Computed values

formula & symmetry & case & theory & calculated Eg [eV] & measured \\
\hline
YNbO4 & P2/c & - & r2SCAN meta-GGA & 3.85 & YNbO4 (monoclinic fergusonite, C2/c): band gap 4.56 eV (powder, 300 K, diffuse reflectance) \\
CuMg2O4Zn & #160 & - & WC & 0.00 & - \\
KNbSe3 & #160 & - & r2SCAN meta-GGA & 0.33 & - \\
SSeW & #187 & ε_biax = +1.5% in the (0001) plane & DFT-LDA & 0.49 & SSeW (P3m1): optical gap 1.84 eV (film, 1 layer, photoluminescence band centre) \\
IrO4Rh & #31 & +2.25% uniaxial deformation along [100] & DFT (PBE) & 0.00 & - \\
HfO8TiZr2 & #121 & - & r2SCAN meta-GGA & 3.85 & - \\
CaO6Sn2Sr & #123 & under 4 GPa pressure & HSE06@PBE & 3.69 & - \\
SnO2 & P3221 & - & DFT (PBE) & 1.84 & SnO2 (P42/mnm): band gap 3.47 eV (298 K) \\